Calculated properties

Cu2Mn3O8 [C2/m] / r2SCAN+U / mass density: 5.33 g/cm3 / E$_{hull}$ (compound itself excluded from the hull): 13 meV/atom; vs experiment: density = 5.23 g/cm³ (monoclinic, single crystal, directly measured density, not X-ray)
VO$_2$F (vanadium dioxyfluoride) [Pmn2$_1$, #31] / r2SCAN+U / V/N: 12.1 Å³/atom
Y2(BO3)Cl3 [P-62m] / r2SCANh / total magnetic moment per atom: 0.00 Bohr magnetons per atom
SrCaLu2O5 [Cmcm] / r²SCAN / formation enthalpy: -3.52 eV per atom
VCoCd$_2$O$_5$ [Cc, #9] / r²SCAN / calculated bandgap energy: 0.51 eV
Zn$_2$NaKP$_2$ [P$\bar{3}$m1, #164] / r²SCAN / mass density: 3.21 g/cm3 / E$_{hull}$ (compound itself excluded from the hull): -1 meV/atom / crystal binding energy relative to isolated atoms: 2.51 eV per atom
NaBaNiH3 [P63/mmc] / r²SCAN / V/N: 14.4 Å³/atom
CuSrF$_4$ [I4/mcm, #140] / a test of r2SCAN's magnetic order (no splitting calculated) / HSE06 mean altermagnetic band splitting: 0.000 eV
olivine-type GdNaGeO$_4$ / r2SCAN+rVV10 (remark: the magnetic order is undecided) / total magnetic moment per atom: 0.00 Bohr magnetons per atom; vs experiment: saturation moment per atom = 1.01 μB (polycrystal, in a saturating field, 0.4 K, saturation magnetisation in fields up to 7 T)
Cu$_2$CsF$_7$ [Pmc2$_1$, #26] / r²SCAN / V/N: 14.2 Å³/atom
PrSiB$_3$ [Cmmm, #65] / GGA-PBE / mass density: 5.05 g/cm3 / E$_{hull}$ (compound itself excluded from the hull): 41 meV/atom / total DOS at the Fermi energy: 0.21 per eV per atom
CrMn$_2$O$_4$ [Fd$\bar{3}$m, #227] / r²SCAN / maximum local magnetic moment: 4.04 μ_B / volume magnetization μ$_{0M}$: 0.00 T / lowest energy among non-FM spin configurations, referenced to FM: -34 meV per magnetic atom; vs experiment: CrMn2O4 (spinel): saturation moment per atom = 0.154 μB
Hg$_3$La$_{11}$N$_5$ [Amm2, #38] / PET-MAD, harmonic (on a structure that the potential relaxed and DFT didn't) / MLIP-predicted lowest ω$_{opt}$(Γ) (< 0 if imaginary): 29 1/cm / highest Γ-point phonon frequency without LO-TO splitting (machine-learning potential): 399 1/cm / MLIP-predicted frequency of the softest cell-doubling mode (negative for an unstable mode): -27 1/cm / most negative phonon frequency (MLIP, 0 if no imaginary modes): -27 1/cm / upper limit of the phonon spectrum predicted by an ML potential: 428 1/cm
MnNa$_2$P [Cmcm, #63] / r²SCAN / maximum local magnetic moment: 3.73 μ_B / volume magnetization μ$_{0M}$: 0.00 T / magnitude of the spin polarization at the Fermi level: 0.0 % / lowest energy among non-FM spin configurations, referenced to FM: -505 meV per magnetic atom
LaFeAsO (lanthanum iron arsenide oxide) [P4/nmm, #129] / r²SCAN / V/N: 18.3 Å³/atom; vs experiment: volume = 17.79 Å³/atom (diffraction)
CrSr$_2$O$_3$Br [P4/nmm, #129] / PBEsol+DMFT at 600 K / proportion of states on the magnetic ions at that gap's poorer edge: 76 %
MnVB [P$\bar{6}$2m, #189] / GGA-PBE / calculated bandgap energy: 0.00 eV
VTaCu$_6$S$_8$ [F$\bar{4}$3m, #216] / r²SCAN / total magnetic moment per atom: 0.00 Bohr magnetons per atom
Be$_3$(AsO$_4$)$_2$·2H$_2$O [C2/c, #15] / an optimally tuned hybrid (PBE-based) / tuned short-range Hartree–Fock exchange fraction: 32.6 % / Wannier function spread (tuning orbital): 0.89 Å²
PtY$_2$ [Pnma, #62] / r²SCAN / mass density: 8.20 g/cm3 / E$_{hull}$ (compound itself excluded from the hull): -31 meV/atom / crystal binding energy relative to isolated atoms: 5.64 eV per atom / total DOS at the Fermi energy: 0.93 per eV per atom
rock-salt HgS [Fm-3m] / r2SCAN+rVV10 / G: 16 GPa / Young's modulus: 45 GPa
PtLaAs [I4$_1$md, #109] / r2SCAN+rVV10 / formation enthalpy: -1.44 eV per atom
LiZnI3 [C2221] / r2SCAN+rVV10 / formation enthalpy: -0.94 eV per atom
GaBeNi$_2$Ge [P3m1, #156] / GGA-PBEsol / formation enthalpy: -0.37 eV per atom
PtLiCsSe$_3$ [C2/m, #12] / vdW-DF-cx / mass density: 5.95 g/cm3
NiLuAs [P6$_3$/mmc, #194] / r²SCAN / G: 55 GPa / Young's modulus: 143 GPa
Mn$_2$Rb$_3$F$_7$ [I4/mmm, #139] / r2SCAN+U / B$_0$: 52 GPa
VSbO$_5$ [Cc, #9] / r2SCAN+U / total magnetic moment per atom: 0.00 Bohr magnetons per atom
La2Al2I [P63/mmc] / r²SCAN / total magnetic moment per atom: 0.00 Bohr magnetons per atom
HfPbO$_4$ [I4$_1$/a, #88] / HSE06+D3 / formation enthalpy: -2.21 eV per atom
B$_3$O$_4$NH$_2$ [C2, #5] / HSE / formation enthalpy: -1.78 eV per atom
KAlH4 [P3221] / HSE / calculated lowest direct bandgap: 6.49 eV